First-principles data

DFT-PBE run on Bi (bismuth) (Fm-3m, No. 225) finished: average volume per atom = 32 Å³ per atom [experimental value: Bi (R-3m): volume 35.39 Å³/atom (diffraction)]
SevenNet-0+D3(BJ) (machine-learned potential) run on CdTiO3 (R3c) finished: second-order elastic constant C44 = 42.98 GPa, VRH Poisson's ratio = 0.327, polycrystalline longitudinal elastic wave velocity vl = 5.779 km/s, shear sound speed (polycrystalline) = 2.928 km/s, Debye temperature from elastic constants = 433.0 K [experimental value: CdTiO3 (perovskite structure, Pnma): longitudinal speed of sound 7.22 km/s (polycrystal, bulk density 6.331 g/cm3), transverse speed of sound 3.93 km/s (polycrystal, bulk density 6.331 g/cm3)]
DFT-PBEsol run on fluorite-type cobalt disilicide (Fm-3m, No. 225), biaxial ε∥ = -1.5%, (001) plane (remark: doubtful) finished: mean biaxial stress (tension positive) = -2.987 GPa
DFT-PBEsol run on Ga3As2Sb (Imm2), -1.5% biaxial strain in the (001) plane finished: average volume per atom = 24 Å³ per atom
PBEsol+D3(BJ) run on wurtzite indium arsenide (P6_3mc, No. 186) finished: average volume per atom = 28 Å³ per atom [experimental value: InAs (F-43m): volume 27.79 Å³/atom (diffraction)]
DFT-PBEsol run on MgGeNP (P3m1), +2% uniaxial strain along [11-20] finished: unit-cell parameter a = 3.560 angstrom, cell parameter along the c axis = 6.086 angstrom, density = 3.484 g/cm^3, mean nearest-neighbour (NN) spacing = 2.020 angstrom, min. P–1NN distance = 2.333 angstrom, longest P–neighbour distance in the first coordination sphere = 2.348 angstrom
DFT-PBEsol run on Mn2STe (Pm), +0.75% uniaxial strain along [100] finished: lattice parameter b = 4.024 angstrom, cell parameter along the c axis = 6.926 angstrom, density = 5.123 g/cm^3, mean nearest-neighbour (NN) spacing = 2.370 angstrom, min. Mn–1NN distance = 2.269 angstrom, longest Mn–neighbour distance in the first coordination sphere = 2.323 angstrom
DFT (LDA) run on In3GaTe2Se2 (Cm, No. 8), -0.5% uniaxial strain parallel to [100] finished: strain energy per atom = 0.051 meV per atom, axial stress under uniaxial loading (tensile positive) = -0.114 GPa
DFT-r2SCAN run on NbCoSi (P-62m), +3.38% shear strain between [0001] and [1-100] finished: electronic density of states near the Fermi level (within about 0.2 eV) = 0.750 states/eV per atom, strain energy per atom = 7.351 meV per atom, stress in shear = 5.260 GPa
PET-OMat-S (machine-learned potential) run on zinc-blende indium phosphide (F-43m, No. 216) finished: GH = 30.76 GPa, E_Hill = 78.45 GPa, second-order elastic constant C11 = 84.80 GPa, second-order elastic constant C12 = 44.82 GPa, second-order elastic constant C44 = 41.07 GPa, VRH Poisson's ratio = 0.275 [experimental value: shear modulus 34 GPa, Young's modulus 95 GPa (polycrystal), C11 102.2 GPa (single crystal, 298 K), C12 57.3 GPa (zinc-blende, single crystal, 298 K, average of three measurements, ultrasound velocity), C44 46 GPa, Poisson's ratio 0.36]
DFT-PBEsol run on Fe8PtNi3 (P-3m1, No. 164), -0.75% uniaxial strain parallel to [0001] finished: unit-cell parameter a = 2.549 angstrom, cell parameter along the c axis = 24.64 angstrom, density = 9.797 g/cm^3, mean nearest-neighbour (NN) spacing = 2.487 angstrom, min. Fe–1NN distance = 2.466 angstrom, longest Fe–neighbour distance in the first coordination sphere = 2.666 angstrom
DFT-PBEsol run on ZnSnN2 (zinc tin nitride) (R-3m, No. 166) (remark: without LO-TO splitting) finished: top zone-centre optical mode = 547 1/cm
DFT (LDA) run on ScGe2InTe5 (P3m1, No. 156) finished: density of states at the Fermi energy = 0.147 states/eV per atom
CHGNet 0.3.0 (machine-learned potential) run on westerveldite (iron arsenide), pressure: 20 GPa (remark: doubtful: it relaxed to a cell whose proportions differ from the given one's by over 8%) finished: average volume per atom = 12 Å³ per atom [experimental value: FeAs (Pnma) at ambient pressure: volume 13.81 Å³/atom (diffraction)]
DFT-PBEsol run on PbFCl (P6_3/mmc, No. 194), -0.5% uniaxial strain parallel to [0001] finished: theoretical Eg = 3.2 eV [experimental value: unstrained PbFCl (P4/nmm): band gap 5.2 eV (single crystal, reflection spectroscopy)]
DFT-PBE run on Pd4Au3Ag (C2/m, No. 12) finished: electronic density of states near the Fermi level (within about 0.2 eV) = 0.608 states/eV per atom
DFT (LDA) run on Zn3S2Se (Cc, No. 9), -0.8% uniaxial strain parallel to [100] finished: strain energy per atom = 0.457 meV per atom, axial stress under uniaxial loading (tensile positive) = -0.782 GPa
DFT-PBEsol run on HgZnSeTe (R3m, No. 160) finished: density = 6.919 g/cm^3, mean nearest-neighbour (NN) spacing = 2.541 angstrom, unit-cell parameter a = 4.321 angstrom, avg. NN distance at the Hg site (4 neighbors) = 2.698 angstrom
DFT-PBEsol run on Mg3Bi2 (Pn-3m) finished: density = 5.279 g/cm^3, mean nearest-neighbour (NN) spacing = 2.927 angstrom, unit-cell parameter a = 6.759 angstrom, avg. NN distance at the Mg site (4 neighbors) = 2.927 angstrom [experimental value: Mg3Bi2 (P-3m1): density 5.945 g/cm³ (298 K)]
MACE-MPA-0 (machine-learned potential) run on Hg5S2SeTe2 (I4mm, No. 107) (remark: without LO-TO splitting) finished: top zone-centre optical mode = 167 1/cm
DFT (LDA) run on VFe2Al (Fm-3m, No. 225), -4.5% uniaxial strain parallel to [001] finished: strain energy per atom = 31.66 meV per atom, axial stress under uniaxial loading (tensile positive) = -20.79 GPa
MACE-MPA-0 (machine-learned potential) run on LaTiRu2O6 (R3, No. 146) finished: average volume per atom = 12 Å³ per atom
DFT-PBE run on V2NbTa2C5 (Imm2, No. 44) finished: average volume per atom = 10 Å³ per atom
DFT-PBE run on InGaSe3, isolated sheet finished: average in-plane Young's modulus Y2D = 66.05 N/m